Compound, Space group, System, Method, Remark, V/N [Å³/atom], experiment
orthorhombic elemental gallium, Cmce, -, PBE, -, 21, volume = 19.47 Å³/atom (diffraction)
rutile-type molybdenum(IV) oxide, -, -, TPSS, -, 11, volume = 11.02 Å³/atom (diffraction)
orthorhombic Ge1 Si5 W3, Fmm2, -1% uniaxial deformation along [001], PBE, -, 14, -
Co3Ni2Si10, Immm, -1% biaxial strain in the (100) plane, SevenNet-l3i5 (machine-learned potential), -, 13, -
rhombohedral InAl3O6 (indium aluminum oxide), R3, -, LDA, -, 9, -
trigonal B2 N1 P1, P3m1, -, GFN1-xTB (tight binding), -, 10, -
orthorhombic Pb3CdS4 (lead cadmium sulfide), Pmmm, (001)-plane biaxial strain: +1%, revPBE, -, 27, -
hexagonal nickel monoaluminide, P-6m2, -, PET-OMat-S (machine-learned potential), -, 13, NiAl (Pm-3m): volume = 11.96 Å³/atom (diffraction)
orthorhombic Ge1 O8 Si2 Sn1, Imm2, (010)-plane biaxial strain: +2%, PBEsol, -, 10, -
InGa4As5, R3m, -1.6% uniaxial strain along [1-100], PET-OMat-S (machine-learned potential), -, 25, -
rhombohedral As1 Ba1 I1 Sr1, R3m, -, PBEsol, -, 38, -
GeSi6C7, I-4m2, -2% biaxial strain in the (100) plane, MACE-MPA-0+D3(BJ) (machine-learned potential), -, 10, -
orthorhombic Ge1 O6 Ti2, C222, -, PBEsol, -, 19, -
rhombohedral Bi, R-3m, -, revPBE, -, 38, volume = 35.39 Å³/atom (diffraction)
tetragonal As1 Si1 W1, P4/nmm, -, r²SCAN, -, 15, -
rhombohedral Bi2AlFeO6 (bismuth aluminum iron oxide), R3, +1.5% uniaxial deformation along [0001], MACE-MPA-0 (machine-learned potential), not the ground state, 13, -
orthorhombic trilithium vanadate, Pnma, -, PET-OMAD-S+D3(BJ) (machine-learned potential), -, 10, Li3VO4 (Pmn21): volume = 10.65 Å³/atom (diffraction)
wurtzite aluminium antimonide, P63mc, -, SevenNet-l3i5 (machine-learned potential), -, 30, AlSb (F-43m): volume = 28.86 Å³/atom (diffraction)
tetragonal Ba-Al compound BaAl4, I4/mmm, -, PBE+D3(BJ), -, 23, -
tetragonal manganese(IV) oxide, I4/m, ferromagnetic (001) sheets with alternating magnetization, PBE, -, 11, MnO2 (I4/m): volume = 11.43 Å³/atom (diffraction)
monoclinic PtPdNi2Si4 (platinum palladium nickel silicide), Pm, (010)-plane biaxial strain: +2%, PBEsol, -, 14, -
orthorhombic Mn-Pd-Ni compound Mn2PdNi5, Pmmm, -, PBEsol, -, 11, -
rhombohedral C1 Hf4 N3, R-3m, +3% uniaxial deformation along [0001], PET-OMat-S (machine-learned potential), -, 12, -
rock-salt SrO, Fm-3m, -, PBEsol, -, 17, volume = 14.99 Å³/atom (diffraction)
rhombohedral diantimony trisulfide, R-3m, (0001)-plane biaxial strain: +0.75%, r2SCAN+D4, -, 25, unstrained Sb2S3 (Pnma): volume = 24.37 Å³/atom (diffraction)
Pb2ZrSnO6, P4mm, -, PBE, -, 15, -
orthorhombic Pt-Ni-Al compound PtNi2Al3, Fmm2, -2.4% uniaxial deformation along [100], r²SCAN, -, 13, -
tetragonal BaSrO2 (barium strontium oxide), P4/mmm, -, rigid-ion Morse (force field), -, 19, -
ScAl3N4, Pm-3m, -, r²SCAN, -, 9, -
BAlN2, P3m1, -, PET-MAD-S 1.6 (machine-learned potential), -, 8, -
monoclinic P2 Pb2 S7, C2, -1% uniaxial deformation along [001], PBE, doubtful: it relaxed to a cell whose proportions differ from the given one's by over 8%, 27, -
HfAuTeSe, R3m, at 8 GPa, PBE, -, 22, -